[PBEsol] CdSe2Zn in P3m1: volume = 25 Å³ per atom
[PBEsol] HfN2Zr in P4mm: lattice parameter a = 3.192 Å, unit cell dimension c = 13.62 Å, crystallographic density D_x = 10.69 g cm⁻³, mean NN distance = 2.247 Å
[PBE0@PBE] GaIn3Se4 in P3m1: computed energy gap = 1.6 eV
[PBEsol] Ag5In3O4 in Cmmm: density of states N(E) averaged over approximately E_F ± 0.4 eV = 0.174 states/eV per atom
[PBE] HfSi8Ti3Zr4 in Pm: density of states N(E) averaged over approximately E_F ± 0.4 eV = 0.364 states/eV per atom
[r²SCAN+rVV10] Sr2ZrSnO6 in P4mm (remark: doubtful): harmonic mean of the directional hole effective masses = 1.365 mₑ
[r²SCAN+D3(BJ)] CdMgTe2 in I-42d: volume = 34 Å³ per atom
[PBEsol] C5Ge in P3m1, +2.4% biaxial (0001) strain at constant perpendicular cell length: computed energy gap = 1.2 eV
[r²SCAN] Ge3Ni4Si in Pm, -1% uniaxial strain parallel to [010]: lattice parameter a = 5.310 Å, b-axis lattice constant = 3.361 Å, unit cell dimension c = 5.783 Å, crystallographic density D_x = 7.735 g cm⁻³, mean NN distance = 2.310 Å, smallest first-neighbour distance of germanium = 2.318 Å
[MACE-MPA-0 (machine-learned potential)] Be5Hf in P6/mmm: volume = 10 Å³ per atom
[MS2] YAlZrO5 in Amm2, at 6 GPa: m_e* = 0.65 mₑ
[GFN1-xTB (tight binding)] rock-salt VN in Fm-3m (remark: without LO-TO splitting): highest optical phonon frequency at Γ = 351 1/cm
[PBE] WN2 in P-6m2, +2% uniaxial strain along [1-100]: static k value = 14
[r²SCAN] Ba2O9SrTi3 in Pmm2: largest Ba–ligand distance in the first coordination shell = 2.898 Å
[PBEsol] Fe2PtNi9 in P4/mmm, +1.5% biaxial strain in the (100) plane: density of states N(E) averaged over approximately E_F ± 0.4 eV = 1.088 states/eV per atom, spin polarization near E_F = -51.35 %, maximum atom-resolved spin moment = 2.819 μ_B, ΔE vs. the undeformed cell = 3.850 meV atom⁻¹, direction-averaged in-plane stress σ_ip (positive for tension) = 3.779 GPa
[PBE] Co4GaMn2Si in R-3m (remark: doubtful: it includes the strain energy of another functional's geometry): ΔE_f = -0.3 eV/atom
[PBEsol] CGe11 in Cm: density of states N(E) averaged over approximately E_F ± 0.4 eV = 0.108 states/eV per atom
[PBE] CuW in P4/nmm: crystallographic density D_x = 14.27 g cm⁻³, mean NN distance = 2.599 Å, lattice parameter a = 3.212 Å, unit cell dimension c = 5.580 Å, ⟨d⟩ from the W site to its 14 NNs = 2.855 Å
[r²SCAN] t-O2Zr: volume = 11 Å³ per atom [experimental value: volume 11.13 Å³/atom (diffraction)]
[LDA] B20 MnSi in P213: lattice parameter a = 4.435 Å, crystallographic density D_x = 6.323 g cm⁻³, mean NN distance = 2.244 Å, smallest first-neighbour distance of manganese = 2.244 Å, largest Mn–ligand distance in the first coordination shell = 2.720 Å [experimental value: a = 4.558 Å (B20, powder, 298 K, XRD Rietveld refinement), density 5.826 g/cm³ (X-ray)]
[PBEsol] InSe in Pnnm: crystallographic density D_x = 6.301 g cm⁻³, mean NN distance = 2.646 Å, lattice parameter a = 4.472 Å, b-axis lattice constant = 11.06 Å, unit cell dimension c = 4.132 Å, ⟨d⟩ from the Se site to its 3 NNs = 2.691 Å [experimental value: InSe (phase not stated): density 5.55 g/cm³]
[LDA] BiLi2NbO6 in R3: ΔE_f = -2.2 eV/atom
[WC] Ge2Si3 in R3m, shear strain of +2.4% between the [11-20] and [0001] directions: computed energy gap = 0.3 eV
[SevenNet-l3i5 (machine-learned potential)] TlCu3O2 in R-3m: Hill shear modulus = 7.83 GPa, E_Hill = 22.38 GPa, elastic stiffness constant C11 = 65.58 GPa, elastic stiffness constant C12 = 48.02 GPa, elastic stiffness constant C13 = 43.04 GPa, elastic stiffness constant C33 = 74.67 GPa
[PBE] GeSi4 in R-3m, ε_biax = -0.5% in the (0001) plane: unit cell dimension c = 47.85 Å, crystallographic density D_x = 2.947 g cm⁻³, mean NN distance = 2.371 Å, smallest first-neighbour distance of germanium = 2.393 Å, largest Ge–ligand distance in the first coordination shell = 2.425 Å
[SevenNet-0 (machine-learned potential)] In2NiS4 in Fd-3m, -2.25% uniaxial strain parallel to [111]: volume = 21 Å³ per atom
[GLLB-SC] MgO6Zn5 in P3m1: m_e* = 0.28 mₑ
[MACE-MPA-0 (machine-learned potential)] MoS2, 2D slab (remark: without LO-TO splitting): highest optical phonon frequency at Γ = 449 1/cm
[HSE06@PBE] hexagonal diamond Si in P63/mmc: computed minimum direct energy gap = 1.629 eV [experimental value: Si (Fd-3m): smallest direct gap 3.5 eV (single crystal, approximate)]
[PBE] Co3Fe4Mn in Pm, -1% uniaxial strain parallel to [001]: density of states N(E) averaged over approximately E_F ± 0.2 eV = 0.873 states/eV per atom, spin polarization near E_F = 3.80 %, maximum atom-resolved spin moment = 2.576 μ_B
[PBE] Ni2Pd in Immm, -0.75% uniaxial strain parallel to [001] (remark: doubtful): uniaxial stress (+ tensile, − compressive) = -1.251 GPa
[PBE] CoNi2O6W in R3, P = 4 GPa: maximum atom-resolved spin moment = 2.371 μ_B